Simulation summary

According to DFT-PBEsol, SnCdCu₂STe₃ [#8] has a volume per atom of 27.0 Å^3/atom.
At the MACE-MPA-0 (machine-learned potential) level, RhGeO₄ [#65] shows a volume per atom of 10.4 Å^3/atom.
At the DFT-r2SCAN level, CuAu-ordered copper indium disulfide [#115] (-1.5% equibiaxial strain in (110)) shows a min. optical phonon freq. at Γ (imag. as negative) of 62.92 cm-1.
At the TPSS level, Au₂NbTa [#123] shows an enthalpy of formation of -0.07 eV/atom.
At the DFT-r2SCAN level, CdCu₂GeSe₃Te [#8] shows a min. optical phonon freq. at Γ (imag. as negative) of 46.09 cm-1.
At the DFT-r2SCAN level, Ti2Rh2CoNi3 [Fmmm] shows an enthalpy of formation of -0.51 eV/atom.
At the PBE0 level, In4AlSb5 [I-4] shows a calculated VBM–CBM gap of 1.21 eV.
According to PET-MAD-S 1.6 (machine-learned potential), Zn₄TeSe₃ [#215] has an incompressibility of 56 GPa.
According to PET-OMAD-S (machine-learned potential), InCaGe [#156] has an incompressibility of 36 GPa.
According to SevenNet-l3i5 (machine-learned potential), SnNi₂Zr₂ [#65] (+0.75% equibiaxial strain in (010)) (remark: without LO-TO splitting) has a highest-frequency Γ mode without LO–TO splitting of 229 cm-1.
According to BEEF-vdW, CuRuNbHf [#47] has a volume per atom of 16.5 Å^3/atom.
According to DFT-r2SCAN, ZnMgLi₂As₂ [#115] has a hole effective mass (harmonic mean over directions) of 0.243 m0.
At the DFT-PBEsol level, Pt3Cd2Cu [P-3m1] shows an enthalpy of formation of -0.14 eV/atom.
At the DFT-HSE06 level, In₂AgCuS₂Se₂ [#1] shows a calculated VBM–CBM gap of 1.08 eV.
According to MS2, KAg2SbCl6 [R-3] has a calculated VBM–CBM gap of 3.28 eV.
According to mBEEF, Rb₂H₂Te [#15] (-0.8% equibiaxial strain in (100)) has a strain energy Es of 0.793 meV/atom and an average in-plane stress (σxx + σyy)/2 (tensile > 0) of 0.027 GPa.
According to PBEsol+U, PtPdCa₂Ge₆ [#38] has an electronic DOS in a window of about ±0.4 eV centered on the Fermi energy of 0.322 states/eV per atom.
At the HSE12 level, Li2CdIn [F-43m] (on the lattice of Li2IrIn) shows a calculated VBM–CBM gap of 0.00 eV.
According to SevenNet-l3i5 (machine-learned potential), Ga₂Mo₃VC₂ [#156] has an enthalpy of formation of -0.27 eV/atom.
At the DFT-r2SCAN level, ZnAuPdLa [#160] (lattice fixed to that of LaPdCuZn) shows an electronic DOS in a window of about ±0.2 eV centered on the Fermi energy of 0.463 states/eV per atom and an average vF of 5.963 10⁵ m/s.
According to rVV10, LuY₂F₃Br₆ [#12] has a volume per atom of 28.0 Å^3/atom.
Experimentally, unstrained NaBr (Fm-3m) has a band gap of 7.1 eV. According to HSE06@PBE, rock-salt sodium bromide [#225] (uniaxial strain ε = -1% along [110]) has a calculated lowest direct bandgap of 5.302 eV.
According to DFT-PBEsol, Pt₃Mn₆WMo₂ [#12] has an average distance d_avg from Mo to the 12 nearest atoms of 2.632 Å and an average distance d_avg from W to the 12 nearest atoms of 2.635 Å.
According to DFT-r2SCAN, Al₂Ga₂InP₅ [#119] has a volume per atom of 21.4 Å^3/atom.
According to DFT-PBEsol, Hf2ZrS6 [Cm] (-1% uniaxial strain along [100]) (remark: doubtful) has a total (electronic + ionic) dielectric constant of 36.6.
At the DFT-PBEsol level, AlGa₂NP₂ [#44] shows a min. optical phonon freq. at Γ (imag. as negative) of 88.56 cm-1, a directionally averaged lattice thermal conductivity κL at room temperature of 28.04 W/(m·K) and a Tr(κL)/3 at room temperature with zero isotopic mass variance of 28.68 W/(m·K).
According to DFT-PBEsol, Ga₃InCo₂Fe [#12] (remark: doubtful) has an electronic DOS in a window of about ±0.4 eV centered on the Fermi energy of 0.551 states/eV per atom, a spin polarization near EF of -8.06 %, a maximum spin magnetic moment on a single atom of 0.793 μB and an alloy formation enthalpy from the I4/mmm parent compounds FeCo₂In₄ and FeCo₂Ga₄ of 52.49 meV/atom.
At the DFT-PBEsol level, columbium (Nb) [#70] ((010)-plane biaxial strain: +1.5%, cell clamped out of plane) shows an average nearest-neighbour interatomic distance of 2.774 Å, a d_min(Nb–first shell) of 2.774 Å and a longest Nb bond length in the first coordination shell of 3.008 Å.
At the LDA+U level, NaBTiO₄ [#82] (remark: doubtful) shows a hole effective mass (harmonic mean over directions) of 3.479 m0.
In experiments on BiScO3 (C2), the volume is 13.73 Å³/atom (diffraction). At the rVV10 level, BiScO3 [R-3] shows a volume per atom of 14.3 Å^3/atom.
At the DFT-PBEsol level, Cd₂ZnMgTeSe₃ [#8] (remark: doubtful) shows a total (electronic + ionic) dielectric constant of 10.5.
At the EAM (force field) level, Ag₄Pt₃Pd [#21] shows a volume per atom of 15.3 Å^3/atom.